Calculated properties

r2SCAN+rVV10 shifted to the HSE06 gap run on C10H16CdN6NiO2 (C2/c) finished: refractive index at long wavelengths = 1.62, electronic permittivity = 2.62, refractive index at 589 nm = 1.64, birefringence at long wavelengths = 0.089, birefringence at 589 nm = 0.095, Abbe number = 43
r²SCAN run on Ca2AgAl6 (C2/m) finished: nearest neighbours (Ag–Al) = 2.62 Å, nearest neighbours (Al–Al) = 2.68 Å, nearest neighbours (Ca–Al) = 3.14 Å
r²SCAN run on PdScSb (P6_3mc) finished: resistivity times mean free path along worst axis = 210 ×10⁻¹⁶ Ω m²
r2SCAN+U run on MnBa2B6O12 (R-3) finished: bulk modulus = 66 GPa
r2SCAN+U run on Bi2MgCrO6 (P-1) finished: log moment slope with log volume = 0.61, hydrostatic bulk modulus = 140 GPa
r²SCAN run on Ir3RhCa2As4 (P-4m2) finished: calculated band gap with spin-orbit coupling = 0.00 eV
r2SCAN+rVV10 run on MnLiCsTe2 (I-4m2) finished: electron density of states mass = 2.5 m_e, effective density of conduction states at 300 K = 1e+20 per cm³, distance to the next conduction band of its spin = 0.00 eV, hole mass = 0.87 m_e, hole density of states mass = 0.90 m_e, effective density of valence states at 300 K = 2.1e+19 per cm³
r²SCAN run on K3Mg2F7 (I4/mmm) finished: volume = 13.8 Å³ per atom
HSE run on potassium yttrium polyphosphate (P2_1) finished: calculated band gap = 7.44 eV
HSE run on SnNi2LaSb (P4/nmm) finished: calculated band gap with spin-orbit coupling = 0.00 eV
r²SCAN run on Ge12Si17P3 (P1) finished: states at the Fermi level = 0.18 per eV per atom
r²SCAN run on RhTi6Te2 (P-62m) finished: absorption of a small sphere in water (400 to 700 nm) = 13 μm²/μm³, absorption of a small sphere in water (700 to 1350 nm) = 3.9 μm²/μm³
r²SCAN run on BiCo5Zr12 (Immm) finished: energy of formation = -0.18 eV per atom
r2SCAN+rVV10 run on ThAgRbS3 (Cmcm) finished: mean electron mass = 1.40 electron masses
r2SCAN with spin–orbit coupling run on CdC4N2H4Cl2 (C2/m) finished: r2SCAN gap with the coupling = 2.83 eV
r2SCAN+rVV10 run on NiCs4P2S8 (P-1) finished: volume = 29.6 Å³ per atom
HSE run on Cs2RbPa3S8 (P1) finished: calculated band gap = 0.79 eV
r²SCAN run on Ga2CoSc5 (Pbam) finished: elastic constant (C44) = 56.2 GPa, elastic constant (C55) = 62.3 GPa, elastic constant (C66) = 34.5 GPa
r2SCAN+U run on Co2MnTi3P6O24 (P1) finished: electrons per atom (filled shells, Co 3d) = 7.1, band centre from the valence band top (filled shells, Co 3d) = -4.35 eV, electrons per atom (filled shells, Mn 3d) = 5.2, band centre from the valence band top (filled shells, Mn 3d) = -1.73 eV, electrons per atom (filled shells, Ti 3d) = 1.9, band centre from the valence band top (filled shells, Ti 3d) = -5.97 eV
r²SCAN run on zeolite SSZ-24 (SiO2) (P6/mcc) finished: energy of formation = -3.00 eV per atom [experiment: SiO2 (alpha, P3121): formation enthalpy -910.94 kJ/mol (298 K)]
r²SCAN run on Pd3BaNa4F12 (Im-3) finished: volume = 13.6 Å³ per atom
r²SCAN run on Sn2Ru2CeLa (Cm), 99Ru Mössbauer spectrum finished: mean isomer shift against Ru metal = -0.46 mm/s
r2SCAN+U run on CrSr2O4 (Pnma) finished: volume = 14.9 Å³ per atom [experiment: CrSr2O4 (Pna21): volume 14.80 Å³/atom (diffraction)]
r2SCAN shifted to the HSE06 gap run on Bi2CuPtO6 (P21/c) finished: calculated onset above band gap = 0.04 eV, onset of direct absorption at 10 per μm = 2.32 eV, direct absorption at 589 nm = 4.4 per μm, efficiency of an ideal solar cell 0.5 μm thick by direct absorption = 21.5 %